Crystal  Symmetry  System  Functional  Result  expt.
ZrTi3NbN5  I4mm  +1.5% biaxial strain in the (001) plane  DFT-PBE  lattice constant a 3.139 Å; lattice constant c 21.64 Å; density 6.194 g/cm³; mean distance to the nearest neighbour 2.115 Å; shortest distance from Ti to its first shell of neighbours 2.057 Å; longest distance from Ti to its first shell of neighbours 2.220 Å  -
Si4C3Ge  Cm  -  DFT-PBE  lattice constant a 10.84 Å; lattice constant b 2.789 Å; lattice constant c 6.763 Å; density 3.642 g/cm³; mean distance to the nearest neighbour 1.876 Å; β of the conventional cell 99.78 °  -
TiSnBa2O6  P4/mmm  -  DFT-PBE  lattice constant a 5.803 Å; lattice constant c 4.126 Å; density 6.421 g/cm³; mean distance to the nearest neighbour 2.197 Å; shortest distance from O to its first shell of neighbours 1.995 Å; longest distance from O to its first shell of neighbours 2.108 Å  -
α-Sn  Fd-3m  at 3 GPa  DFT-PBE  lattice constant a 6.498 Å; density 5.748 g/cm³; mean distance to the nearest neighbour 2.814 Å; mean distance from the Sn site to its 4 nearest neighbours 2.814 Å  Sn (Fd-3m) at ambient pressure: a = 6.49 Å (293 K, semiconducting tin); Sn (α-Sn, Fd-3m) at ambient pressure: density = 5765 kg/m³ (274 K)
NbZr2N3  Immm  -1.2% equibiaxial strain in (001)  DFT-PBE  lattice constant a 3.165 Å; lattice constant b 4.476 Å; lattice constant c 9.740 Å; density 7.639 g/cm³; mean distance to the nearest neighbour 2.237 Å; shortest distance from Nb to its first shell of neighbours 2.238 Å  -
demicheleite-(Cl) (BiSCl)  Pnma  -  PBE+D3(BJ)  lattice constant a 7.776 Å; lattice constant b 3.986 Å; lattice constant c 9.746 Å; density 6.079 g/cm³; mean distance to the nearest neighbour 2.729 Å; shortest distance from S to its first shell of neighbours 2.634 Å  a = 7.75, b = 3.994, c = 9.976 Å (powder X-ray diffraction, on the paper's own axes), density = 6.04 g/cm³ (298 K, X-ray)
Ti6CN5  C2/m  -  DFT-r2SCAN  lattice constant a 5.213 Å; lattice constant b 9.026 Å; lattice constant c 5.213 Å; density 5.304 g/cm³; mean distance to the nearest neighbour 2.103 Å; β of the conventional cell 109.5 °  -
SnO  Pmn2_1  -1% equibiaxial strain in (010)  r²SCAN+rVV10  lattice constant a 3.270 Å; lattice constant b 5.779 Å; lattice constant c 3.960 Å; density 5.979 g/cm³; mean distance to the nearest neighbour 2.121 Å; shortest distance from Sn to its first shell of neighbours 2.121 Å  unstrained SnO (P4/nmm): density = 6.3 g/cm³
Ga7Te10  R32  at 2 GPa  DFT-r2SCAN  lattice constant a 14.17 Å; lattice constant c 17.71 Å; density 5.712 g/cm³; mean distance to the nearest neighbour 2.583 Å; shortest distance from Te to its first shell of neighbours 2.553 Å; longest distance from Te to its first shell of neighbours 2.662 Å  Ga7Te10 (R32) at ambient pressure: a = 14.323, c = 17.855 Å (diffraction)
CrAgSe2  R3m  -  DFT-PBE  lattice constant a 3.755 Å; lattice constant c 21.08 Å; density 6.151 g/cm³; mean distance to the nearest neighbour 2.548 Å; shortest distance from Cr to its first shell of neighbours 2.530 Å; longest distance from Cr to its first shell of neighbours 2.583 Å  a = 3.682, c = 21.233 Å (hexagonal delafossite-type, polar R3m, 300 K, hexagonal setting, powder X-ray diffraction)
Ti2HfSr3O9  Cmmm  -1% equibiaxial strain in (001)  DFT-PBEsol  lattice constant a 5.540 Å; lattice constant b 16.62 Å; lattice constant c 4.006 Å; density 6.131 g/cm³; mean distance to the nearest neighbour 2.092 Å; shortest distance from O to its first shell of neighbours 1.909 Å  -
Ti5C2N3  I4/mmm  +1% equibiaxial strain in (110)  DFT-PBEsol  lattice constant a 3.005 Å; lattice constant c 21.41 Å; density 5.245 g/cm³; mean distance to the nearest neighbour 2.110 Å; shortest distance from C to its first shell of neighbours 2.110 Å; longest distance from C to its first shell of neighbours 2.148 Å  -
1T-PtSe2  P-3m1  -3% biaxial strain in the (0001) plane  PBE+D3(BJ)  lattice constant a 3.659 Å; lattice constant c 5.029 Å; density 10.06 g/cm³; mean distance to the nearest neighbour 2.505 Å; shortest distance from Pt to its first shell of neighbours 2.505 Å; longest distance from Pt to its first shell of neighbours 2.505 Å  unstrained PtSe2 (CdI2 type, P-3m1): a = 3.732, c = 5.072 Å; unstrained PtSe2 (P-3m1): density = 9.53 g/cm³
PbSn2Si  R3m  [0001] axis strained uniaxially by -1%  DFT-r2SCAN  lattice constant a 4.532 Å; lattice constant c 21.94 Å; density 6.035 g/cm³; mean distance to the nearest neighbour 2.681 Å; shortest distance from Pb to its first shell of neighbours 2.740 Å; longest distance from Pb to its first shell of neighbours 2.904 Å  -
MnCdSSe  P3m1  spins antiparallel between neighbouring (0001) planes  DFT-PBE  lattice constant a 4.197 Å; lattice constant c 6.794 Å; density 4.460 g/cm³; mean distance to the nearest neighbour 2.481 Å  -
ordered Sn0.2Ge0.8Se0.2Te0.8  Cm  -2% equibiaxial strain in (010)  DFT-r2SCAN  lattice constant a 7.638 Å; lattice constant b 4.238 Å; lattice constant c 16.94 Å; density 6.084 g/cm³; mean distance to the nearest neighbour 2.755 Å; shortest distance from Te to its first shell of neighbours 2.772 Å  -